Q: What does DFT-r2SCAN give for BaSnZrTiO6 (P4mm) (remark: doubtful)?
A: The conduction-band effective mass is 0.88 m_e.

Task: estimate the PET-MAD-S 1.6 (machine-learned potential) result for Hg8S3Se4Te (P4/mmm) (remark: without LO-TO splitting).
Answer: maximum zone-center phonon frequency (no LO-TO splitting) 222 cm⁻¹

Q: What does SevenNet-0 (machine-learned potential) give for Ga3Se2 (R-3m) (remark: doubtful: it relaxed to a cell whose proportions differ from the given one's by over 8%)?
A: The formation enthalpy is -0.32 eV per atom.

Q: What does DFT (LDA) give for MoNi7 (Fm-3m)?
A: The electronic DOS in a window of about ±0.2 eV centered on the Fermi energy is 1.368 states/eV per atom and the max. atomic spin moment ms is 0.000 Bohr magnetons.

Q: What does DFT-PBEsol give for Ca3In2O6 (I4/mmm) (at 6 GPa)?
A: The theoretical band gap is 1.12 eV.

Task: estimate the DFT-PBEsol result for YGe2 (I4_1/amd).
Answer: bulk elastic modulus 78 GPa

Task: estimate the r²SCAN+rVV10 result for Ni2Ga2S5 (P6_3/mmc).
Answer: electronic DOS in a window of about ±0.4 eV centered on the Fermi energy 0.460 states/eV per atom

Task: estimate the DFT-PBEsol result for WIr2Co (Ama2).
Answer: electronic DOS in a window of about ±0.2 eV centered on the Fermi energy 0.718 states/eV per atom, electron spin polarization in an energy window around EF 0.38 %, shear modulus (VRH average) 182.9 GPa, Young's modulus E in the Hill approximation 467.8 GPa, max. atomic spin moment ms 0.226 Bohr magnetons and ΔE relative to Amm2 5.87 meV/atom

Task: estimate the DFT-PBEsol result for cubic KZnF3 (+2.4% biaxial strain parallel to (110)).
Answer: average volume per atom 13.7 Å³ per atom
Measurements on unstrained KZnF3 (Pm-3m) find a volume of 13.29 Å³/atom (diffraction).

Q: What does PBEsol+U+D3(BJ) give for elpasolite Cs2NaInCl6?
A: The bulk elastic modulus is 26 GPa.

Task: estimate the HSE06+BSE result for CHN5O3 (Cc) (-2.4% strain applied along the [001] axis).
Answer: binding energy Eb of the lowest-energy direct exciton 4.159 eV and E_opt (first bright exciton) 3.039 eV

Task: estimate the DFT-PBEsol result for Pb4MnSe2Te3 (I4mm) (remark: not the ground state).
Answer: formation enthalpy -0.30 eV per atom